{"formula": "β-Si3N4", "sg": "P63/m, hexagonal", "xc": "GGA-PBE", "volume [Å³ per atom]": 10.6, "expt.": "volume = 10.39 Å³/atom (200 K, diffraction)"}